Computed values

Q: What does r²SCAN+rVV10 give for Ge$_{3}$Sb$_{4}$ (P$\bar{4}$3m)?
A: The volume is 29.0 Å^3/atom.

Task: estimate the r²SCAN result for MgHf$_{2}$TaN$_{5}$ (P1) (nonmagnetic calculation).
Answer: volume 12.3 Å^3/atom

Q: What does r²SCAN give for Al$_{2}$SnSi$_{2}$ (Amm2)?
A: The volume is 19.9 Å^3/atom.

Experiment gives CaB3O4(OH)3 (P21/c) a volume of 8.75 Å³/atom (diffraction).
Q: What does r²SCAN0 give for jarandolite (CaB$_{3}$O$_{4}$(OH)$_{3}$)?
A: The volume is 8.6 Å^3/atom.

Q: What does r²SCAN give for Ba2Ge (Pnma)?
A: The volume is 39.5 Å^3/atom.

Q: What does r²SCAN+rVV10 give for SiTeSe (C2/c)?
A: The volume is 29.8 Å^3/atom.

Task: estimate the r²SCAN+rVV10 result for ScSbF$_{6}$ (P2$_{1}$).
Answer: volume 14.9 Å^3/atom

Q: What does r²SCAN give for BaZnW$_{2}$Te$_{6}$ (P$\bar{1}$)?
A: The volume is 30.7 Å^3/atom.

Q: What does r²SCAN give for Rb$_{2}$NiSe$_{3}$ (C2/m)?
A: The volume is 33.7 Å^3/atom.

Task: estimate the r²SCAN+rVV10 result for YSbSe$_{4}$ (Pnma).
Answer: volume 24.9 Å^3/atom

Task: estimate the r²SCAN+rVV10 result for ZnGa2SiS6 (Fdd2).
Answer: volume 20.9 Å^3/atom

Q: What does r²SCAN give for CaCdVO3Te (P21)?
A: The volume is 17.8 Å^3/atom.

Q: What does r²SCAN give for NiGe$_{4}$ (P$\bar{3}$m1)?
A: The volume is 19.4 Å^3/atom.

Q: What does r²SCAN+rVV10 give for WOI$_{2}$ (P$\bar{1}$)?
A: The volume is 32.4 Å^3/atom.

Task: estimate the r²SCAN result for SmTc3B2 (P6/mmm).
Answer: volume 14.0 Å^3/atom

Task: estimate the r²SCAN+U result for FeMoO3 (P-31c).
Answer: volume 11.1 Å^3/atom